First-principles data

- orthorhombic ZnAlON (Pca2_1): r²SCAN crystallographic density D_x 4.61 g/cm³, energy above the convex hull of competing phases 9 meV per atom, cohesive energy of the solid 4.86 eV atom⁻¹
- monoclinic NaLiFe2Sn4O12 (C2): r2SCAN+U G-modulus 32 GPa, modulus of elasticity 84 GPa
- cubic ZrTiCo2 (Fm-3m): r²SCAN cell volume per atom 15.0 Å^3/atom
- rhombohedral MgCrF6 (R-3): r2SCAN+U crystallographic density D_x 3.29 g/cm³, energy above the convex hull of competing phases -41 meV per atom
- VCo (I41/amd): r²SCAN cell volume per atom 11.7 Å^3/atom
- rhombohedral Bi2Ge3Se6 (R-3m): vdW-DF-cx E_f -0.30 eV atom⁻¹
- trigonal MgZnO2 (P3m1): HSE06 calculated band gap 3.54 eV; vs measured: Mg0.5Zn0.5O (alloy): band gap 4.5 eV (film)
- Zr4Al3C6 (P63/mmc): r²SCAN G-modulus 167 GPa, modulus of elasticity 396 GPa
- rhombohedral PbP2S6 (R3): a photovoltaic cell's simulation (drift-diffusion, with HSE06's gap and AMSET on r2SCAN's bands) solar-to-electric conversion efficiency 7.59 %, solar cell fill factor in sunlight 64 %, short-circuit responsivity under the solar spectrum 347 mA/W, Voc (solar illumination) 0.34 V
- tetragonal Fe2AuGaTe4 (I-42m): r2SCAN+rVV10 cell volume per atom 28.4 Å^3/atom
- AgTiF6 (P-1): r2SCAN+U+rVV10 G-modulus 16 GPa, modulus of elasticity 41 GPa
- chalcopyrite zinc silicon arsenide: r2SCAN+rVV10 E_f -0.27 eV atom⁻¹; vs measured: formation enthalpy -92.9 kJ/mol, or -0.241 eV/atom
- Y2Zr8O19 (P-4m2): r²SCAN E_f -3.69 eV atom⁻¹
- cubic calcium titanate: HSE06 calculated band gap 3.41 eV; vs measured: CaTiO3 (perovskite, Pnma): band gap 3.5 eV (approximate)
- rocksalt lead selenide (Fm-3m), (311) surface: r2SCAN+rVV10 surface formation energy 0.48 J/m^2
- urea (CH4ON2) (P-421m): HSE06 calculated band gap 6.65 eV; vs measured: optical gap 6.18 eV (optical data)
- trigonal GaSiO3 (P-31m): derived from r2SCAN and from AFQMC on cohesion (with the RPA's size correction) AFQMC cohesive energy per unit volume 0.481 eV/Å³
- orthorhombic Pd3B (Pnma): r²SCAN net magnetic moment μ 0.00 μB/atom
- Ag4TeS5 (I4/m): r²SCAN E_f -0.04 eV atom⁻¹
- PrCo2In (Pmma): r²SCAN E_f -0.23 eV atom⁻¹
- LuIr3B2 (P6/mmm): r²SCAN E_f -0.73 eV atom⁻¹
- pyrochlore cadmium pyroantimonate: evGW0 from r2SCAN evGW0 direct band gap 3.19 eV
- orthorhombic Ce3CoGe3 (Imm2): PBEsol+DMFT at 600 K with a fixed double counting and no 4f levels on trivalent Ce, paramagnetic charge gap of the paramagnetic DMFT solution 0.0 eV, DMFT local moment μ_loc (instantaneous) 1.47 μ_B, DMFT mass enhancement 1.20, DMFT local moment m_loc on long timescales 0.30 μ_B, DMFT-calculated electronic heat capacity coefficient per f.u. 15.0 mJ/(mol K²)
- tetragonal ScMo2O6 (P4_2/mnm), (100) surface: r²SCAN work function Φ 4.56 eV
- CsNiO2 (C2/m), (110) surface: r²SCAN surface formation energy 0.17 J/m^2
- HoTiO3Cl (C2/m): r2SCAN+rVV10 (remark: 4f moments left out) net magnetic moment μ 0.00 μB/atom
- PbCdF6 (R-3): HSE06 calculated E_g (direct) 4.30 eV
- LiNbO3-type manganese titanate, (11-26) surface: r2SCAN+U surface formation energy 1.35 J/m^2
- AgZnInTe3 (C2221): r2SCAN+rVV10 net magnetic moment μ 0.00 μB/atom
- AgIn2SbTe2 (I-4m2): r2SCAN+rVV10 cell volume per atom 33.9 Å^3/atom
- orthorhombic Nb4V2Si5 (Ibam): r²SCAN net magnetic moment μ 0.00 μB/atom
- monoclinic C2Cl4F2 (C2/m): HSE06 calculated E_g (direct) 6.60 eV